Calculated properties

According to DFT-PBEsol, a (112̄0)-oriented slab of Ta₂C (around 8 angstroms thick, outermost tantalum swapped out for zirconium) has a work function φ of 3.15 eV.
According to SevenNet-0 (machine-learned potential), ordered Cd₀.₅Zn₀.₅O [P4̄m2] has an average volume per atom of 14.6 Å3/atom.
According to MS2, CuH₂ [P4₂/mnm] has a calculated E_g of 0.00 eV.
In the lab, ZnO (Fm-3m) shows a = 4.28 Å (NaCl type) and a density of 6.91 g/cm³ (rock salt). According to DFT-r2SCAN, rock-salt ZnO [Fm-3m] has a unit-cell edge length a of 4.278 Å, a mass density of 6.902 g/cm3, a mean distance to the closest neighbouring atom of 2.139 Å and a shortest interatomic distance d_min of 2.139 Å.
According to PBE+D3(BJ), a two-dimensional (2D) nanosheet of GaSe [P6̄m2] (3 layers thick) has a mean distance to the closest neighbouring atom of 2.468 Å, a thickness t measured between outermost atomic centres of 20.71 Å and an avg. interlayer spacing of 7.943 Å.
Measurements on CdSnP2 (I-42d) find a band gap of 1.17 eV (chalcopyrite, direct, lowest interband transition A). According to DFT (LDA), chalcopyrite CdSnP2 [I-42d] has a calculated E_g of 0.18 eV.
At the DFT (LDA) level, a (100)-oriented slab of HfO₂ (around 9 angstroms thick, outermost hafnium swapped out for titanium) shows an electron affinity (EA) of 4.85 eV.
According to DFT (LDA), a (112̄0) slab of EuGe2-type CaSi₂ [P3̄m1] (9.7-Å-thick slab) has a work function φ of 4.21 eV.
At the SevenNet-l3i5 (machine-learned potential) level, Fe substituting for Mo in WMoTe4 [P-6m2] (1 in 4) (remark: doubtful: it includes the strain energy of another functional's geometry) shows a substitution energy E_sub of 0.79 eV.
At the DFT-PBEsol level, a (112̄0) slab of HfMoN₂ [P6̄m2] (4.4-Å-thick slab) shows a mean distance to the closest neighbouring atom of 2.083 Å, a geometric slab thickness excluding atomic radii of 2.962 Å and a shortest interatomic distance d_min of 2.020 Å.
At the SCAN level, a two-dimensional (2D) nanosheet of ordered Sn₁.₅Ge₀.₅NBr (remark: doubtful: it includes the strain energy of another functional's geometry) shows an E_mix (reference: Sn₂NBr and Ge₂NBr sheets of the same type) of 5.084 meV/atom.
At the DFT-PBE level, the (001) surface of MnP-type NiSi [Pnma] (14.0 Å film) shows a mean distance to the closest neighbouring atom of 2.283 Å, a geometric slab thickness excluding atomic radii of 12.63 Å and a shortest interatomic distance d_min of 2.257 Å.
According to HSE06@PBE, a (010) slab of SrSnS₂ [P2₁/c] (5.8-Å-thick slab) has a calculated E_g (direct) of 2.406 eV.
Experimentally, ZrNCl (R-3m) has a volume of 17.29 Å³/atom (diffraction). According to PBE+D3(BJ), β-ZrNCl has an average volume per atom of 17.2 Å3/atom.
At the DFT-PBE level, a (0001)-oriented slab of Ag (slab thickness of about 14 Å) shows a unit-cell edge length a of 2.939 Å, a mean distance to the closest neighbouring atom of 2.923 Å and a thickness t measured between outermost atomic centres of 11.91 Å.
Experimentally, ZrN (Fm-3m) has a work function of 3.9 eV. According to DFT-PBE, a (001) slab of B1 ZrN (6.9-Å-thick slab) has a work function φ of 2.23 eV.
According to SevenNet-0 (machine-learned potential), an As-on-S substitution (AsS) (site 2 of 3) in ordered SnS₁.₅Te₀.₅ [P3m1] (1 out of 12) (remark: doubtful: it includes the strain energy of another functional's geometry) has a substitution energy E_sub of 0.86 eV.
At the PBE+D3(BJ) level, the (11-20) surface of BaMgC2O6 [R-3m] (10.2 Å film) (remark: doubtful: it includes the strain energy of another functional's geometry) shows a surface energy of 0.93 J m-2.
As measured, GaAs (phase not stated) has a band gap of 1.43 eV (low-temperature grown). According to revPBE+D3(BJ), a (101̄0) slab of wurtzite GaAs [P6₃mc] (6.9-Å-thick slab) has a calculated E_g of 1.19 eV.
Measurements on bulk Si (diamond, Fd-3m) find a band gap of 1.14 eV. According to DFT-PBEsol, the (001) surface of β-tin Si [I41/amd] (10.5 Å film) has a calculated E_g of 0.00 eV.
According to Stillinger-Weber (force field), ordered Hg₀.₆Zn₀.₄Se₀.₂Te₀.₈ [R3m] (remark: without LO-TO splitting) has a highest optical phonon frequency at Γ of 289 cm⁻¹.
According to DFT-PBE, an In-on-Pb substitution (InPb) (next to 4 S and 2 Te) in Pb₆S₃SeTe₂ [P2/m] (1 out of 12) has a calculated HOMO-LUMO energy gap ΔE_HL of 0.000 eV.
At the DFT-PBEsol level, the (101) surface of PtS [P42/mmc] (12.1 Å film) shows a mean distance to the closest neighbouring atom of 2.273 Å, a geometric slab thickness excluding atomic radii of 10.33 Å and a shortest interatomic distance d_min of 2.227 Å.
As measured, bulk Ga2O3 (β, C2/m) has a smallest direct gap of 4.9 eV (ARPES). According to DFT (LDA), a (100) slab of monoclinic Ga₂O₃ (17.9-Å-thick slab) has a calculated E_g (direct) of 2.153 eV.
According to DFT-r2SCAN, the (110) surface of FeCoB [Fmmm] (3.6 Å film) has a density of states N(E) averaged over approximately E_F ± 0.2 eV of 0.374 states/eV per atom, a spin polarization P close to the Fermi level of -11.91 % and a maximum local spin moment of 2.694 Bohr magnetons.
At the DFT-PBEsol level, ordered Zr₀.₅Ti₀.₅PdSn [P4̄m2] shows a unit-cell edge length a of 4.401 Å and a cell length c of 6.227 Å.
According to DFT-r2SCAN, a (010) slab of GaAl₂As₃ [Imm2] (12.2-Å-thick slab) has a valence band maximum below the vacuum level of 5.43 eV.
At the DFT (LDA) level, Sb substituting for Se in Cd2SeTe [P3m1] (1 in 9) shows a calculated HOMO-LUMO energy gap ΔE_HL of 0.000 eV.
At the PBE+D3(BJ) level, ordered SnSTe₀.₅Se₀.₅ [P3m1] shows a unit-cell edge length a of 3.797 Å and a cell length c of 24.25 Å.
At the DFT-PBEsol level, the (100) surface of Tl2NiSnTe4 [I-42m] (12.5 Å film) shows a magnetic moment of 0.14 μ_B/atom.
At the optB88-vdW level, PtCu [P6̄m2] (remark: doubtful) shows a density of states N(E) averaged over approximately E_F ± 0.2 eV of 0.428 states/eV per atom.
At the BLYP level, La substituting for Sr in SrPd5 [P6/mmm] (16.7% La) shows a density of states N(E) averaged over approximately E_F ± 0.4 eV of 0.809 states/eV per atom.